DFT results

KNaTe [Pnma]; HSE06; calculated direct band gap 2.89 eV
RbMoO$_{2}$N [Cm]; HSE06; calculated direct band gap 2.57 eV
HfGe$_{2}$Te$_{4}$Se [Cmcm]; r²SCAN+rVV10; calculated direct band gap 0.82 eV
BaCuSbSe3 [P21/m]; HSE06; calculated direct band gap 1.30 eV; ρ$_{calc}$ 5.63 g/cm3
alpha-zinc pyrovanadate; HSE06; calculated direct band gap 4.10 eV
ilmenite-type NiMnO$_{3}$; r²SCAN+U; calculated direct band gap 2.44 eV [experiment: NiMnO3 (rhombohedral, R-3): band gap 2.2 eV (nanostructure, UV-visible absorption)]
defect chalcopyrite mercury gallium sulfide; HSE06; calculated direct band gap 2.66 eV; calculated band gap including spin-orbit coupling 2.63 eV [experiment: smallest direct gap 2.84 eV, band gap 2.79 eV (300 K, data interpreted as indirect gap, unpolarized, optical measurements)]
Tl2ZnF4 [I4/mmm]; HSE06; calculated direct band gap 4.93 eV; ρ$_{calc}$ 7.42 g/cm3
CuGa5Se8 [P-4]; r2SCAN; calculated direct band gap 0.78 eV
dithallium oxide (Tl$_{2}$O) [P$\bar{3}$m1]; HSE06+D3; calculated direct band gap 1.04 eV; ρ$_{calc}$ 10.69 g/cm3; signed distance to the hull of all other phases (positive above) -44 meV/atom [experiment: Tl2O (rhombohedral, R-3m): density 10.36 g/cm³]
(C$_{3}$H$_{9}$S)$_{2}$(B$_{12}$H$_{12}$) [R$\bar{3}$]; HSE06; calculated direct band gap 6.18 eV
infinite-layer SrFeO2 [P4/mmm]; r2SCAN; calculated direct band gap 1.07 eV
ZnAu$_{2}$Br$_{3}$Cl [Ima2]; r²SCAN+rVV10; calculated direct band gap 3.00 eV
LiAgGe$_{2}$Cl$_{6}$ [R3]; HSE06; calculated direct band gap 4.80 eV
NaHgPO$_{4}$ [Cmcm]; r2SCAN; calculated direct band gap 2.39 eV
IrSn$_{3}$As$_{3}$ [Cm]; HSE06; calculated direct band gap 1.13 eV
Cs$_{2}$MnVBr$_{6}$ [Fm$\bar{3}$m]; r²SCAN+U+rVV10; calculated direct band gap 2.15 eV
spinel CdRh$_{2}$O$_{4}$; HSE06; calculated direct band gap 2.75 eV
DyGaO3 [P63cm]; HSE06 (remark: 4f levels left out); calculated direct band gap 4.75 eV
Rb$_{2}$CaTiO$_{4}$ [I$\bar{4}$]; r2SCAN; calculated direct band gap 4.21 eV
ReGaSi [P4/nmm]; HSE06; calculated direct band gap 1.28 eV
Pb$_{3}$GeTe$_{4}$ [R3m]; r²SCAN+rVV10; calculated direct band gap 1.02 eV
ZnBe2Se3 [Imm2]; HSE06; calculated direct band gap 3.57 eV; ρ$_{calc}$ 4.69 g/cm3; signed distance to the hull of all other phases (positive above) 19 meV/atom
AgC$_{5}$N$_{6}$H$_{3}$ [P2$_{1}$/c]; HSE06; calculated direct band gap 3.07 eV
monoclinic Cu$_{2}$SiS$_{3}$; HSE06; calculated direct band gap 2.51 eV [experiment: band gap 2.56 eV (powder)]
CsLu(CO$_{3}$)$_{2}$ [I$\bar{4}$m2]; HSE06; calculated direct band gap 7.02 eV; ρ$_{calc}$ 4.15 g/cm3; signed distance to the hull of all other phases (positive above) 10 meV/atom
GaB2F7 [P1]; r²SCAN+D4; calculated direct band gap 6.10 eV
Cs$_{3}$LaI$_{4}$Br$_{2}$ [P$\bar{4}$]; r²SCAN+rVV10; calculated direct band gap 3.83 eV
ordered Na$_{0.5}$Li$_{0.5}$Cl [Pmc2$_{1}$]; r²SCAN+rVV10; calculated direct band gap 5.74 eV
Na$_{4}$BiH [Cmc2$_{1}$]; HSE06; calculated direct band gap 1.50 eV
silver orthothioarsenite (Ag$_{3}$AsS$_{3}$) [R3c]; r2SCAN; calculated direct band gap 1.87 eV [experiment: smallest direct gap 2.17 eV (optical absorption)]
magnesium indium selenide (MgIn$_{2}$Se$_{4}$) [Imma]; r²SCAN+rVV10; calculated direct band gap 0.64 eV